First-principles data

| crystal | symmetry | functional | remark | result | measured |
|---|---|---|---|---|---|
| I4/mmm VNi3(001)/Pm-3m NbRh3(100) stack | - | r2SCAN+rVV10 | - | work of separation 5.13 J/m²; shortest distance across 2.36 Å; contact potential -0.124 eV | - |
| F-43m AlP(110)/P63mc AlN(11-20) stack | - | r2SCAN+rVV10 | - | work of separation 1.46 J/m²; shortest distance across 1.85 Å; interface dipole 0.767 eV | - |
| SbSiTe3 | R-3 | evGW0 | - | calculated band gap 1.27 eV | band gap 0.6 eV (powder, optical absorption edge) |
| Cc Cu2GeS3(010)/F-43m TiNiSn(110) stack | - | r2SCAN+rVV10 | - | work of separation 2.13 J/m²; shortest distance across 2.21 Å; interface dipole 0.682 eV | - |
| Fm-3m Pt(110)/R-3c AlF3(10-14) Schottky contact, lattice match 2 | - | r2SCAN+rVV10 with HSE06 band edges | this method failed a lab check: a barrier's change between two metals on one substrate | electron barrier 4.62 eV; hole barrier 6.13 eV | - |
| P63/mmc RhTe(10-11)/P-62m CaAgAs(10-10) stack | - | r2SCAN+rVV10 | - | shortest distance across 2.43 Å | - |
| Cu(001) on N-ended TaN(11−21) (ε-TaN structure) | - | r2SCAN+rVV10 | - | work of separation 2.49 J/m²; work of adhesion (at most twice the metal's surface energy) 2.49 J/m²; contact angle 76.5 degrees; spacing 1.40 Å | - |
| Ca-terminated orthorhombic perovskite-structured CaSnO3(010)/Cr(110) interface | - | r2SCAN+rVV10 | this method failed a lab check: a work of adhesion's change between two substrates | work of separation 1.32 J/m²; work of adhesion (at most twice the metal's surface energy) 1.32 J/m²; contact angle 125 degrees | - |
| MgAl2S4/PtTeSe bilayer | - | r2SCAN+rVV10 with HSE06 band edges | this method failed a lab check: barrier for holes | hole barrier from the lower sheet into the upper 0.347 eV | - |
| Pbca PdSe2(001) on Pa-3 RuS2(100) | - | r2SCAN+rVV10 with HSE06 band edges | - | valence offset (film less substrate) 1.27 eV | - |
| P4/nmm BaZrN2(001)/P63/mmc MoTe2(0001) stack | - | r2SCAN+rVV10 | - | work of separation 0.479 J/m²; shortest distance across 3.65 Å; interface dipole -1.68 eV | - |
| P-6m2 LiPd(10-10)/I-42d ZnCN2(110) stack | - | r2SCAN+rVV10 | - | shortest distance across 2.01 Å; interface dipole -0.591 eV | - |
| Fe3Si | Fm-3m | r2SCAN meta-GGA | - | magnetic moment 1.64 μB/atom | saturation moment per atom 1.2 μB (saturation magnetization) |
| R-3 MgTiO3(0001)/P312 SrGeTeO6(0001) | - | r2SCAN+rVV10 with HSE06 band edges | - | valence offset (film less substrate) 1.78 eV; conduction offset (film less substrate) 1.80 eV | - |
| Im-3m Nb(110)/I-42d CuGaS2(101) stack | - | r2SCAN+rVV10 | - | shortest distance across 2.43 Å; interface dipole 0.111 eV | - |
| Pnnm PtO2(100) on Fdd2 Ba3P4(100) | - | r2SCAN+rVV10 | - | work of separation 2.90 J/m²; shortest distance across 1.61 Å; interface dipole 2.93 eV | - |